Pb2GeTe3 (P3m1, No. 156) by the RPA on the volume (on PBE's orbitals) => RPA equilibrium volume 31.27 Å³/atom
ZrPtSi (P6_3mc, No. 186) by r2SCAN meta-GGA => atomic volume 17.2 Å³/atom; vs observed: ZrPtSi (Pnma): volume 16.17 Å³/atom (295 K, diffraction)
barium gallate (BaGa2O4) (Cccm, No. 66) by r2SCAN meta-GGA => density 5.04 g/cc, energy relative to competing phases 131 meV per atom, cohesive energy per atom 5.04 eV/atom
Sc2ZnIn (Fm-3m, No. 225) by r2SCAN meta-GGA => atomic volume 20.5 Å³/atom